In experiments on KYbSe2 (R-3m), the volume is 27.68 Å³/atom (293 K, diffraction). r²SCAN+rVV10 gives potassium ytterbium diselenide (KYbSe<sub>2</sub>) in #166 a mean atomic volume of 28 Å³/atom.
r²SCANh predicts that RuS<sub>32</sub>Ti<sub>15</sub> in #166 has a mean atomic volume of 19 Å³/atom.
r2SCAN predicts that Bi<sub>8</sub>CuGa<sub>16</sub>S<sub>31</sub> in #1 has a mean atomic volume of 25 Å³/atom.
r²SCAN+rVV10 gives InN<sub>2</sub>Y<sub>3</sub> in #194 a mean atomic volume of 19 Å³/atom.
r2SCAN predicts that O<sub>64</sub>SbSr<sub>24</sub>V<sub>15</sub> in #160 has a mean atomic volume of 14 Å³/atom.
r2SCAN predicts that Hf<sub>40</sub>LiSc<sub>7</sub> in #189 (no spin) has a mean atomic volume of 22 Å³/atom.
r2SCAN gives Ti5Ge4 in P21/c (no spin) a mean atomic volume of 16 Å³/atom.
r²SCAN+rVV10 predicts that Cs<sub>2</sub>PtSe<sub>2</sub> in #71 has a mean atomic volume of 32 Å³/atom.
HSE06 predicts that CdO<sub>3</sub>Zn<sub>2</sub> in #9 has a mean atomic volume of 13 Å³/atom.
r2SCAN predicts that G-phase Al<sub>16</sub>Co<sub>7</sub>Hf<sub>6</sub> (no spin) has a mean atomic volume of 15 Å³/atom.
r2SCAN predicts that Al<sub>3</sub>NiTi<sub>2</sub> in #123 has a mean atomic volume of 15 Å³/atom.
r2SCAN predicts that AlSb3O6 in Cmc21 has a mean atomic volume of 16 Å³/atom.
r²SCAN+rVV10 gives SmErO3 in Pnma a mean atomic volume of 14 Å³/atom.
r2SCAN predicts that B<sub>2</sub>O<sub>6</sub>SnZn in #148 has a mean atomic volume of 10 Å³/atom.
As measured, Ga3LaPd2 (P6/mmm) has a volume of 18.29 Å³/atom (diffraction). PBEsol predicts that Ga<sub>3</sub>LaPd<sub>2</sub> in #191 has a mean atomic volume of 18 Å³/atom.
r²SCANh gives AlIn<sub>16</sub>O<sub>32</sub>Zn<sub>7</sub> in #215 a mean atomic volume of 13 Å³/atom.
r²SCAN+U gives Li<sub>3</sub>O<sub>10</sub>V<sub>5</sub> in #2 a mean atomic volume of 10 Å³/atom.
Measurements on CaN2Ti (Pmmn) find a volume of 13.41 Å³/atom (293 K, diffraction). r2SCAN predicts that CaN<sub>2</sub>Ti in #129 has a mean atomic volume of 13 Å³/atom.
r2SCAN gives Ba24FeZr5O36 in P1 a mean atomic volume of 18 Å³/atom.
r2SCAN predicts that LuNi<sub>2</sub>Si<sub>2</sub> in #139 has a mean atomic volume of 14 Å³/atom.
r2SCAN gives MnO<sub>40</sub>Sn<sub>3</sub>Ti<sub>16</sub> in #1 a mean atomic volume of 11 Å³/atom.
r²SCAN+rVV10 gives W7MoSe16 in P-6m2 a mean atomic volume of 21 Å³/atom.
r2SCAN predicts that Mg3Hf2In3 in Pmmm has a mean atomic volume of 21 Å³/atom.
r2SCAN gives Zn7Be8ReS16 in P1 a mean atomic volume of 17 Å³/atom.
HSE06 gives O<sub>6</sub>Ti<sub>2</sub>Zr in #60 a mean atomic volume of 10 Å³/atom.
When Pd2Si (P-62m) is measured, the volume is 13.94 Å³/atom (diffraction). r2SCAN predicts that palladium silicide (Pd<sub>2</sub>Si) in #225 has a mean atomic volume of 15 Å³/atom.
As measured, TiIr (P4/mmm) has a volume of 15.21 Å³/atom (diffraction). r2SCAN gives TiIr in Pm-3m a mean atomic volume of 15 Å³/atom.
r2SCAN gives Gd<sub>2</sub>Se<sub>5</sub>U in #62 a mean atomic volume of 25 Å³/atom.
As measured, Ag2GeS3 (Cmc21) has a volume of 22.06 Å³/atom (diffraction). r²SCAN+rVV10 gives Ag<sub>2</sub>GeS<sub>3</sub> in #36 a mean atomic volume of 22 Å³/atom.
r²SCAN+rVV10 gives AsCdSbSn in #9 a mean atomic volume of 31 Å³/atom.
r2SCAN gives Rh3Pd in P4/mmm a mean atomic volume of 14 Å³/atom.
r2SCAN gives Sb<sub>5</sub>Sc<sub>6</sub>Te in #12 a mean atomic volume of 25 Å³/atom.